{"formula": "H–Si–O–Si–F dimer structure under +0.5% strain", "xc": "PBE", "combined strain and steric hindrance energy [eV per dimer]": 0.00, "IE [eV]": 5.58}
{"formula": "Ca3Ni7B2(0001) slab", "sg": "#166", "xc": "PET-MAD (on structures that it relaxed, not DFT)", "Ea(N2(g) dissociative adsorption, MLIP//MLIP) [eV]": 0.00, "MLIP activation barrier Ea for dissociation of adsorbed N2 at MLIP-optimized geometries [eV]": 1.33}
{"formula": "half-Heusler NiZnSb(111) slab", "xc": "RPBE", "RPBE energy barrier for dissociative chemisorption of NH3(g) [eV]": 0.78, "dissociation barrier of adsorbed NH3 (RPBE) [eV]": 1.19, "DFT-RPBE transition state energy for dissociative chemisorption of NH3 [eV]": 0.78, "ΔE_ads of undissociated NH3 at the RPBE level [eV]": -0.41, "dissociative chemisorption energy of NH3 with fragments on neighbouring sites at the RPBE level [eV]": 0.00}
{"formula": "YPd2P2", "sg": "#139", "xc": "r²SCAN+rVV10", "calculated density [g/cm3]": 7.42, "formation energy with respect to competing phases [meV/atom]": 35, "crystal binding energy relative to isolated atoms [eV/atom]": 5.10, "total DOS at the Fermi energy [per eV per atom]": 0.23}
{"formula": "hcp Pb(10-11) slab", "sg": "#194", "experimental value": "Pb (Fm-3m): mean surface energy = 0.61 J/m²", "xc": "r²SCAN", "surface energy σ [J/m²]": 0.32}
{"formula": "CuAlS2 grown at 400 °C (anion share 1, Cu share 1) with Zn at a doping level of 10^18 cm⁻³", "xc": "VASP (PBEsol)", "remark": "in holes, at the solubility limit", "log10 of the doping limit in cm⁻³": 19.73}
{"formula": "MnBrCl", "sg": "#156", "xc": "HSE06+D3", "magnetization M [μB per atom]": 0.00}
{"formula": "pyrochlore Nd2Ti2O7", "xc": "r²SCAN", "bulk modulus B [GPa]": 198}
{"formula": "dolomite-type CaSn(BO3)2", "experimental value": "volume = 10.96 Å³/atom (diffraction)", "xc": "r²SCAN", "mean atomic volume [Å³ per atom]": 11.0}
{"formula": "AcP", "sg": "#225", "xc": "r²SCAN+rVV10", "magnetization M [μB per atom]": 0.00}
{"formula": "GaOCl", "sg": "#29", "xc": "r²SCAN", "enthalpy of formation [eV/atom]": -1.76}
{"formula": "Ti3Nb2Ge3", "sg": "P63/mcm", "xc": "r²SCAN", "magnetization M [μB per atom]": 0.00}
{"formula": "Si: the Si(001) surface with 1 Al and 3 N added, structure 8fa6b6", "xc": "Our DFT code (PBEsol)", "energy change from the start [eV]": -0.14}
{"formula": "SrLaAl4", "sg": "#44", "case": "H at an interstitial site (H_{i})", "xc": "r²SCAN", "E_bind (single H interstitial) [eV]": 0.54, "ΔV_rel(H_i) [Å^3]": 3.4, "H-induced change in net cell magnetic moment (one atom added) [μB]": -1.2}
{"formula": "UO2Br2", "sg": "#166", "experimental value": "UO2Br2 (phase not stated): formation enthalpy = -276.6 kcal/mol, or -2.399 eV/atom (298 K)", "xc": "r²SCAN+rVV10", "enthalpy of formation [eV/atom]": -2.27}
{"formula": "LiMgAlO3", "sg": "#12", "xc": "r²SCAN", "mean atomic volume [Å³ per atom]": 8.4}
{"formula": "Ta2S", "sg": "#129", "xc": "r²SCAN", "enthalpy of formation [eV/atom]": -0.68}
{"formula": "Ca6IrPt2", "sg": "#189", "case": "H at an interstitial site (H_{i})", "xc": "r²SCAN", "E_bind (single H interstitial) [eV]": 0.70, "ΔV_rel(H_i) [Å^3]": 3.3, "H-induced change in net cell magnetic moment (one atom added) [μB]": 0.00}
{"formula": "Gd3CNBr", "sg": "P3m1", "xc": "r²SCAN", "calculated density [g/cm3]": 8.20, "formation energy with respect to competing phases [meV/atom]": 55, "crystal binding energy relative to isolated atoms [eV/atom]": 5.58, "total DOS at the Fermi energy [per eV per atom]": 0.19}
{"formula": "NiSi2", "sg": "#58", "experimental value": "NiSi2 (Fm-3m): volume = 13.17 Å³/atom (diffraction)", "xc": "r²SCAN", "mean atomic volume [Å³ per atom]": 13.5}
{"formula": "HgAsO3(0001) slab", "sg": "#162", "xc": "r²SCAN+rVV10", "semilocal ionisation potential IP = E_vac − EV [eV]": 6.44, "electron affinity Eea calculated with a semilocal XC functional [eV]": 4.56}
{"formula": "MgHgGeS4(110) slab", "sg": "#82", "xc": "HSE06, with the vacuum from r²SCAN+rVV10", "HSE06 ionization potential [eV]": 7.11, "E_vac − E_CBM (HSE06, most stable face) [eV]": 4.44}
{"formula": "GaTi2VO8", "sg": "#63", "xc": "r²SCAN+rVV10", "magnetization M [μB per atom]": 0.00}
{"formula": "SmMg2Si2", "sg": "#123", "xc": "r²SCAN", "mean atomic volume [Å³ per atom]": 20.6}